First-principles data

Formula; Space group; Case; Method; RPBE band gap [eV]; observed
cubic trivanadium silicide; -; compare: elements; RPBE; 0.00; band gap = 0 eV (a metal, no gap)
Ge6InTe8; R-3; compare: mixture; RPBE; 0.00; -
Heusler Au2InZr; Fm-3m; compare: mixture; RPBE; 0.00; -
CaB2O4; Pbcn; compare: structure; RPBE; 5.25; -
As2CaPd2; I4/mmm; compare: mixture; RPBE; 0.00; band gap = 0 eV (ThCr2Si2 type, collapsed tetragonal, a metal, no gap)